Simulation summary

Th$_2$ZnMgN$_4$ (Pmc2$_1$) by r2SCAN => crystallographic density D$_x$ 9.16 g cm⁻³, energy above the lowest-energy combination of other phases 5 meV per atom, energy of cohesion 5.56 eV per atom
NbTe (P$\bar{6}$m2) by r²SCAN+rVV10 => crystallographic density D$_x$ 8.54 g cm⁻³, energy above the lowest-energy combination of other phases 277 meV per atom, energy of cohesion 4.87 eV per atom, electronic DOS g(E$_F$) 0.65 per eV per atom
Sn$_4$AgAs$_4$P (R$\bar{3}$m) by r²SCAN+rVV10 => magnetization M 0.00 μB/atom
Hg$_3$S$_3$O$_4$ (R3m) by rev-vdW-DF2 => E$_f$ -0.70 eV per atom
TiCdO$_3$ (Pna2$_1$) by r2SCAN => magnetization M 0.00 μB/atom
chalcopyrite MgGeAs$_2$, temperature: 300 by Boltzmann equation in PET-OMAD (on a structure that the potential relaxed and DFT didn't) => average phonon thermal conductivity at 300 K from Boltzmann transport with an ML potential 7.70 W/m-K, highest principal lattice thermal conductivity at 300 K from the Peierls–Boltzmann equation with a machine-learned force field 7.70 W/m-K, Boltzmann-transport lattice thermal conductivity κ$_l$ along the poorest-conducting direction at 300 K from a machine-learned force field 7.60 W/m-K, lattice thermal conductivity anisotropy ratio κ$_{max}$/κ$_{min}$ at 300 K (BTE, machine-learned potential) 1.01, mean phonon thermal conductivity κ$_{ph}$ at 300 K for isotopically pure material (Boltzmann transport, machine-learned force field) 7.80 W/m-K, mean ratio of phonon linewidth to phonon frequency at 300 K from the Boltzmann equation with MLIP force constants 1.0 %
Bi$_2$TeCl (R$\bar{3}$m), temperature: 300, doping: 20 by a constant relaxation time in r²SCAN with spin-orbit coupling => S (n-type, 10²⁰ cm⁻³, 300 K, constant τ) -66 μV/K, Seebeck coefficient at 300 K and a hole concentration of 10²⁰ cm⁻³ in the constant relaxation time approximation -2 μV/K
Cs$_3$BP$_2$ (P2$_1$/c), spin polarisation off by r²SCAN+rVV10 => E$_f$ -0.57 eV per atom
SnLiN (R$\bar{3}$m) by r²SCAN+rVV10 => crystallographic density D$_x$ 5.18 g cm⁻³, energy above the lowest-energy combination of other phases 114 meV per atom, energy of cohesion 3.54 eV per atom
Ca$_2$Ge$_2$Bi (P4/mbm) by PBEsol => E$_f$ -0.63 eV per atom
TcSc$_2$Lu (Fm$\bar{3}$m) by r²SCAN+rVV10 => E$_f$ 0.06 eV per atom
Mg$_4$KAs$_3$ (R$\bar{3}$m) by PBE => magnetization M 0.00 μB/atom
Zn$_3$Pt$_4$PdMg$_2$ (P4mm) by r2SCAN => E$_f$ -0.75 eV per atom
delafossite ScAgO$_2$ (R$\bar{3}$m) by r2SCAN => static dielectric constant κ 12.3
delafossite InCuO$_2$ (R$\bar{3}$m) by r²SCAN+rVV10 with independent particles and HSE06's gap => IPA optical dielectric constant 4.32, polarization anisotropy of the absorption onset 0.34 eV, theoretical maximum solar cell efficiency for a film 500 nm thick 2.4 %, abs. coeff. (589 nm) 0.00 per μm
RbSiH3 (P21/m) by r²SCAN+rVV10 => magnetization M 0.00 μB/atom
ZnAcPO (P4/nmm), temperature: 300 by Boltzmann equation in PET-OMat (on a structure that the potential relaxed and DFT didn't) => phonon mean free path at 50% cumulative lattice thermal conductivity at 300 K (BTE, machine-learning potential) 21.9 nm
SrMg2Si2 (I4/mmm) by r2SCAN => magnetization M 0.00 μB/atom
GaSe (P2/m) by HSE06 => calculated minimum direct band gap 2.04 eV; vs experiment: GaSe (ε, P-6m2): smallest direct gap = 2.13 eV (single crystal, 4.2 K, magneto-optical absorption)
TiWS5 (Pmn21) by r²SCAN+rVV10 => magnetization M 0.00 μB/atom
CsTl(NO3)2 (R3m) by HSE06 => calculated minimum direct band gap 5.00 eV
IrRhMnSi (R$\bar{3}$m) by PBE => magnetization M 1.19 μB/atom
ReAgO$_4$ (Cmcm) by r2SCAN => mean atomic volume 16.9 Å3/atom; vs experiment: ReAgO4 (I41/a): volume = 14.18 Å³/atom (297 K, diffraction)
Ga$_2$Ru (I4/mmm) by r²SCAN+rVV10 => E$_f$ -0.38 eV per atom; vs experiment: Ga2Ru (Fddd): formation enthalpy = -123 kJ/mol (give or take 0.017, by direct synthesis calorimetry)
RuSbAs (Pmn2$_1$), temperature: 300 by Boltzmann equation in PET-OMAD, on a structure that the potential relaxed and DFT didn't => average phonon thermal conductivity at 300 K from Boltzmann transport with an ML potential 21.14 W/m-K, highest principal lattice thermal conductivity at 300 K from the Peierls–Boltzmann equation with a machine-learned force field 23.05 W/m-K, Boltzmann-transport lattice thermal conductivity κ$_l$ along the poorest-conducting direction at 300 K from a machine-learned force field 19.21 W/m-K, lattice thermal conductivity anisotropy ratio κ$_{max}$/κ$_{min}$ at 300 K (BTE, machine-learned potential) 1.20, mean phonon thermal conductivity κ$_{ph}$ at 300 K for isotopically pure material (Boltzmann transport, machine-learned force field) 21.98 W/m-K, mean ratio of phonon linewidth to phonon frequency at 300 K from the Boltzmann equation with MLIP force constants 0.4 %
LiKTe (P4/nmm) by r²SCAN+rVV10 => lowest optical phonon frequency at Γ 71 cm⁻¹, maximum zone-center phonon frequency with LO-TO splitting 349 cm⁻¹
Ca(SCN)2 (P-421m), gap: HSE06, wavelength: 546, thickness: 500 by r²SCAN with independent particles and HSE06's gap, where absorption reaches 1 per μm (remark: by direct transitions alone, 0.24 eV above the indirect gap) => E(α = 1 μm⁻¹) 4.53 eV
TlLiSe$_2$ (I$\bar{4}$m2) by r²SCAN+rVV10 (remark: without LO-TO splitting) => top zone-centre optical mode 328 cm⁻¹
GaSeI (P3m1) by r²SCAN+D4 => magnetization M 0.00 μB/atom
CaIrO3-type MgNaF$_3$ by r2SCAN => electronic part of the relative permittivity (ε$_{el}$) 1.92, lowest optical phonon frequency at Γ 110 cm⁻¹, maximum zone-center phonon frequency with LO-TO splitting 604 cm⁻¹
Mg$_9$Se$_8$I$_2$ (P$\bar{3}$m1) by r2SCAN => electronic part of the relative permittivity (ε$_{el}$) 5.43
ScSbO$_3$ (R3m) by r2SCAN => E$_f$ -2.56 eV per atom